{"compound": "B2 TiZn", "method": "r2SCAN meta-GGA", "unit cell dimension a [Å]": 3.124, "measured": "a = 3.146 Å (B2 (CsCl type))"}
{"compound": "Co4NiSi10", "space_group": "R-3m", "system": "Sn substituting for Si (site 5 of 5), 10% Sn", "method": "DFT-LDA", "unit cell dimension a [Å]": 3.762, "unit cell dimension c [Å]": 47.61, "average distance from the impurity site to the 10 nearest atoms [Å]": 2.715, "volumetric strain based on volume per atom [%]": 5.589}
{"compound": "NbP (niobium phosphide)", "space_group": "I4_1md", "method": "GGA-PBEsol", "unit cell dimension a [Å]": 3.319, "unit cell dimension c [Å]": 11.29, "measured": "a = 3.325, c = 11.38 Å (NbP type, room-temperature phase)"}
{"compound": "CoNi3Si8", "space_group": "P4/mmm", "system": "Cu_{Ni} center (site 1 of 2), 1 out of 12", "method": "GGA-PBE", "unit cell dimension a [Å]": 3.837, "unit cell dimension c [Å]": 10.85, "average distance from the impurity site to the 8 nearest atoms [Å]": 2.400, "volumetric strain based on volume per atom [%]": 0.832}
{"compound": "AuBiAsBr", "space_group": "R3m", "method": "PBE+D3(BJ)", "unit cell dimension a [Å]": 4.333, "unit cell dimension c [Å]": 19.94, "density [g/cm3]": 8.617, "average nearest-neighbor distance [Å]": 2.812, "mean interlayer spacing ⟨d⟩ [Å]": 6.646}
{"compound": "Sc3PbC", "space_group": "P4/mmm", "system": "with -1.5% equibiaxial strain parallel to (001) in the ordered crystal's frame", "method": "GGA-PBE", "unit cell dimension a [Å]": 4.492, "unit cell dimension c [Å]": 4.583}
{"compound": "Sn3SiGe4", "space_group": "P3m1", "system": "Sb substituting for Ge (site 4 of 4), 6.25% Sb", "method": "GGA-PBE", "unit cell dimension a [Å]": 4.328, "unit cell dimension c [Å]": 14.04, "average distance from the impurity site to the 4 nearest atoms [Å]": 2.796, "volumetric strain based on volume per atom [%]": 1.904}
{"compound": "body-centered tetragonal tin", "space_group": "I4/mmm", "method": "GGA-PBE", "unit cell dimension a [Å]": 3.555, "unit cell dimension c [Å]": 4.389, "density [g/cm3]": 7.106, "average nearest-neighbor distance [Å]": 3.337, "Sn–neighbour distance averaged over the 12 closest atoms [Å]": 3.410, "measured": "a = 3.182, c = 5.831 Å (diffraction); Sn (white tin, I41/amd): density 7.28 g/cm³ (293 K)"}
{"compound": "HfTaPtSe6", "system": "atomically thin sheet", "method": "DFT-LDA", "unit cell dimension a [Å]": 3.592, "cell parameter along the b axis [Å]": 18.19, "vertical height h between the lowest and highest atoms [Å]": 3.310}
{"compound": "Cd3ZnSe4", "space_group": "P3m1", "system": "Ag substituting for Cd (site 1 of 3), 1 in 12", "method": "GGA-PBEsol", "unit cell dimension a [Å]": 4.181, "unit cell dimension c [Å]": 13.92, "average distance from the impurity site to the 4 nearest atoms [Å]": 2.564, "volumetric strain based on volume per atom [%]": -0.831}
{"compound": "Co (cobalt)", "space_group": "Fm-3m", "method": "GGA-PBE", "unit cell dimension a [Å]": 3.526, "density [g/cm3]": 8.929, "average nearest-neighbor distance [Å]": 2.493, "minimum atomic pair distance r_min [Å]": 2.493, "measured": "a = 3.55 Å (β, fcc), density 8.8 g/cm³ (fcc, 298 K)"}
{"compound": "ordered In0.6Al0.4P", "space_group": "Cm", "method": "GGA-PBEsol", "unit cell dimension a [Å]": 6.989, "cell parameter along the b axis [Å]": 4.047, "unit cell dimension c [Å]": 16.66, "density [g/cm3]": 3.937, "average nearest-neighbor distance [Å]": 2.442, "In–neighbour distance averaged over the 4 closest atoms [Å]": 2.515}
{"compound": "HfZrTiN3", "space_group": "Imm2", "method": "GGA-PBEsol", "unit cell dimension a [Å]": 3.137, "cell parameter along the b axis [Å]": 4.438, "unit cell dimension c [Å]": 9.399}
{"compound": "RbCu4S3", "space_group": "P4/mmm", "method": "GGA-PBEsol", "unit cell dimension a [Å]": 3.847, "unit cell dimension c [Å]": 9.359, "measured": "a = 3.928, c = 9.43 Å (KCu4S3 type, single crystal, X-ray diffraction)"}
{"compound": "Ge3Si5", "space_group": "Pm", "system": "P substituting for Si (site 1 of 5), 1 in 20", "method": "r2SCAN meta-GGA", "unit cell dimension a [Å]": 5.493, "cell parameter along the b axis [Å]": 3.902, "unit cell dimension c [Å]": 7.780, "average distance from the impurity site to the 4 nearest atoms [Å]": 2.363, "volumetric strain based on volume per atom [%]": -0.716}
{"compound": "CuNbO3", "space_group": "R-3c", "system": "Zr_{Nb} center, 1 out of 8", "method": "GGA-PBEsol", "unit cell dimension a [Å]": 5.172, "unit cell dimension c [Å]": 14.26, "average distance from the impurity site to the 6 nearest atoms [Å]": 2.094, "volumetric strain based on volume per atom [%]": 0.971}
{"compound": "PbTiO3 (lead titanate)", "space_group": "P-1", "system": "Sb_{Pb} center, 1 out of 8", "method": "GGA-PBE", "unit cell dimension a [Å]": 3.818, "cell parameter along the b axis [Å]": 9.157, "unit cell dimension c [Å]": 9.090, "average distance from the impurity site to the 5 nearest atoms [Å]": 2.315, "volumetric strain based on volume per atom [%]": -0.519}
{"compound": "HfSn2S5Se", "system": "atomically thin sheet", "method": "GGA-PBE", "unit cell dimension a [Å]": 3.707, "cell parameter along the b axis [Å]": 19.37, "average nearest-neighbor distance [Å]": 2.581, "vertical height h between the lowest and highest atoms [Å]": 3.101, "S–neighbour distance averaged over the 3 closest atoms [Å]": 2.594}
{"compound": "Ta2NbC3", "space_group": "I4/mmm", "method": "GGA-PBE", "unit cell dimension a [Å]": 3.166, "unit cell dimension c [Å]": 13.46}
{"compound": "rock-salt silver bromide", "method": "GGA-PBE", "unit cell dimension a [Å]": 5.841, "density [g/cm3]": 6.259, "average nearest-neighbor distance [Å]": 2.920, "Br–neighbour distance averaged over the 6 closest atoms [Å]": 2.920, "measured": "a = 5.767 Å (rock salt), density 6473 kg/m³ (cubic, 293 K)"}
{"compound": "YSc3In3N7", "space_group": "R3m", "method": "GGA-PBEsol", "unit cell dimension a [Å]": 3.274, "unit cell dimension c [Å]": 55.27}
{"compound": "ordered Mg0.5Zn0.5O", "space_group": "R-3m", "system": "Cl_{O} center, 1 out of 14", "method": "GGA-PBEsol", "unit cell dimension a [Å]": 3.077, "unit cell dimension c [Å]": 14.96, "average distance from the impurity site to the 6 nearest atoms [Å]": 2.419, "volumetric strain based on volume per atom [%]": 7.205}
{"compound": "PbSiGe2", "space_group": "Pmn21", "method": "r2SCAN meta-GGA", "unit cell dimension a [Å]": 4.147, "cell parameter along the b axis [Å]": 8.420, "unit cell dimension c [Å]": 5.951}
{"compound": "TaAsBr", "system": "atomically thin sheet", "method": "GGA-PBE", "unit cell dimension a [Å]": 3.494, "vertical height h between the lowest and highest atoms [Å]": 3.447}